Calculated properties

formula	symmetry	system	experiment	functional	remark	result
MgRu₄FeGa₂	P4/mmm	-	-	PBEsol	not the ground state	unit-cell parameter a 4.202 Å; unit-cell edge length c 6.048 Å
Ni₃CuAl₂	P4/mmm	-	-	r2SCAN	-	unit-cell parameter a 2.881 Å; unit-cell edge length c 8.255 Å; mass density 7.112 g cm⁻³; average nearest-neighbor distance 2.446 Å; mean interatomic distance between copper and its 14 nearest neighbouring atoms 2.612 Å
ZrVSi₂O₇	C2	-	-	r2SCAN	-	unit-cell parameter a 6.547 Å; lattice parameter b 8.508 Å; unit-cell edge length c 4.730 Å
wolframite InTaO₄	-	-	a = 4.829, b = 5.779, c = 5.159 Å (powder XRD, on the paper's own axes)	HSE06	-	unit-cell parameter a 4.840 Å; lattice parameter b 5.803 Å; unit-cell edge length c 5.168 Å
Ba₂GeTe₅	Cm	-	-	PBEsol	-	unit-cell parameter a 8.756 Å; lattice parameter b 11.21 Å; unit-cell edge length c 7.279 Å
CoCu5Sn6	R-3	-	-	r2SCAN	-	unit-cell parameter a 7.074 Å; unit-cell edge length c 15.13 Å
Nb₃B₂	P4/mbm	In_Nb (6-fold site), 1 of 18 replaced	-	r2SCAN	-	unit-cell parameter a 6.221 Å; unit-cell edge length c 3.317 Å; average distance from the dopant site to its 6 nearest neighbors 2.581 Å; change in average atomic volume 1.171 %
Na₃B₂₀	Cmmm	-	a = 5.701, b = 18.695, c = 4.151 Å (diffraction, on the paper's own axes)	r2SCAN	-	unit-cell parameter a 5.673 Å; lattice parameter b 18.63 Å; unit-cell edge length c 4.129 Å
LaPt₃Sn	P2	-	-	r2SCAN	-	unit-cell parameter a 4.175 Å; lattice parameter b 6.141 Å; unit-cell edge length c 4.183 Å
BaNb₄O₆	P4/mmm	B_O (6-fold site), 1 of 24 replaced	-	r2SCAN	-	unit-cell parameter a 4.192 Å; unit-cell edge length c 8.335 Å; average distance from the dopant site to its 2 nearest neighbors 2.069 Å; change in average atomic volume 1.482 %
MnFe2Si	Fm-3m	Na substituting for Si, 1 in 8	-	PBEsol	-	unit-cell parameter a 5.545 Å; average distance from the dopant site to its 8 nearest neighbors 2.516 Å; change in average atomic volume 1.391 %
L12 TiPt3	Pm-3m	Ir substituting for Ti, 1 in 8	-	r2SCAN	-	unit-cell parameter a 3.921 Å; average distance from the dopant site to its 12 nearest neighbors 2.794 Å; change in average atomic volume 0.010 %
L12 PtCu₃	-	Nb_Pt, 1 of 8 replaced	-	r2SCAN	-	unit-cell parameter a 3.692 Å; average distance from the dopant site to its 12 nearest neighbors 2.623 Å; change in average atomic volume 0.753 %
Sr₄Zn₂AlSi₅	P6̄m2	Ag_Zn, 1 of 6 replaced	-	r2SCAN	doubtful: the cells may differ in a second way, such as a distortion that only some of them made, so their differences needn't come from the stated change	unit-cell parameter a 4.216 Å; unit-cell edge length c 18.78 Å
ThSe₂Cl₂	C2/m	O_Cl, 1 of 12 replaced	-	r2SCAN+D3(BJ)	-	unit-cell parameter a 6.874 Å; lattice parameter b 13.46 Å; unit-cell edge length c 6.839 Å; average distance from the dopant site to its 2 nearest neighbors 2.127 Å; change in average atomic volume -1.453 %
Ba3NiGe2O8	P-3m1	-	-	PBEsol	-	unit-cell parameter a 5.654 Å; unit-cell edge length c 7.331 Å
SrCu₃O₄	Pm3̄n	In_Cu, 1 of 12 replaced	-	r2SCAN	-	unit-cell parameter a 5.714 Å; average distance from the dopant site to its 4 nearest neighbors 2.147 Å; change in average atomic volume 2.678 %
Ba₂Pd₄InSn₃	C222	-	-	PBEsol	doubtful: the k-mesh, or the interpolation on it, may be too coarse	unit-cell parameter a 6.663 Å; lattice parameter b 6.680 Å
Fr₂ScTlBr₆	Fm3̄m	-	-	r2SCAN	-	unit-cell parameter a 11.64 Å
Fe₃Ge₂	C2/m	Os_Fe, 1 of 18 replaced	-	r2SCAN	-	unit-cell parameter a 8.718 Å; lattice parameter b 5.057 Å; unit-cell edge length c 6.952 Å; average distance from the dopant site to its 11 nearest neighbors 2.592 Å; change in average atomic volume 1.422 %
Sc₂NiCu₆	C2/m	-	-	r2SCAN	-	unit-cell parameter a 11.73 Å; lattice parameter b 3.635 Å; unit-cell edge length c 6.022 Å; mass density 7.306 g cm⁻³; average nearest-neighbor distance 2.548 Å; β angle of the conventional unit cell 110.2 degrees
TlI-type TlBr	-	-	-	r2SCAN+rVV10	-	unit-cell parameter a 4.313 Å; lattice parameter b 12.24 Å; unit-cell edge length c 4.979 Å
Ni2SiO4	Fd-3m	P substituting for Ni, 1 in 8	-	r2SCAN	-	unit-cell parameter a 8.159 Å; change in average atomic volume 4.149 %
Ti₃Mn₃SiAs₂	P6̄2m	Sb_As, 1 of 6 replaced	-	r2SCAN	doubtful	unit-cell parameter a 6.532 Å; unit-cell edge length c 3.663 Å; average distance from the dopant site to its 9 nearest neighbors 2.717 Å; change in average atomic volume 2.413 %
MgLa₂	Fmmm	-	-	r2SCAN	-	unit-cell parameter a 5.681 Å; lattice parameter b 5.694 Å; unit-cell edge length c 12.35 Å; mass density 5.022 g cm⁻³; average nearest-neighbor distance 3.424 Å; mean interatomic distance between lanthanum and its 14 nearest neighbouring atoms 3.761 Å
GaAl₇As₈	Amm2	-	-	r2SCAN	-	unit-cell parameter a 4.017 Å; lattice parameter b 16.05 Å; unit-cell edge length c 11.35 Å
Li₂CuAsS₄	I4̄2m	Ni_Li, 1 of 8 replaced	-	r2SCAN	-	unit-cell parameter a 5.261 Å; unit-cell edge length c 10.99 Å; average distance from the dopant site to its 4 nearest neighbors 2.229 Å; change in average atomic volume -1.066 %
Lu₂ZnO₄	C2/m	Cd_Zn, 1 of 4 replaced	-	HSE06	-	unit-cell parameter a 13.32 Å; lattice parameter b 3.465 Å; unit-cell edge length c 9.772 Å; average distance from the dopant site to its 2 nearest neighbors 2.007 Å; change in average atomic volume 1.100 %
Cu₃SbSe₄	Pmn2₁	P_Se (site 1 of 3), 1 of 16 replaced	-	r2SCAN	-	unit-cell parameter a 7.924 Å; lattice parameter b 6.854 Å; unit-cell edge length c 6.582 Å; average distance from the dopant site to its 4 nearest neighbors 2.287 Å; change in average atomic volume -1.213 %
SrZnO2	R-3m	-	-	HSE06	-	unit-cell parameter a 3.827 Å; unit-cell edge length c 18.01 Å; mass density 4.033 g cm⁻³; average nearest-neighbor distance 1.950 Å; minimum interatomic distance 1.753 Å
majindeite (Mg₂Mo₃O₈)	-	-	a = 5.763, c = 9.877 Å (293 K, diffraction)	PBEsol	doubtful: this method may have relaxed the cell to another structure than the given one	unit-cell parameter a 5.745 Å; unit-cell edge length c 10.33 Å
Sc₄IrPd₃	P4/mmm	Ag_Pd (14-fold site), 1 of 12 replaced	-	r2SCAN	-	unit-cell parameter a 3.233 Å; unit-cell edge length c 13.50 Å; average distance from the dopant site to its 14 nearest neighbors 3.054 Å; change in average atomic volume 0.756 %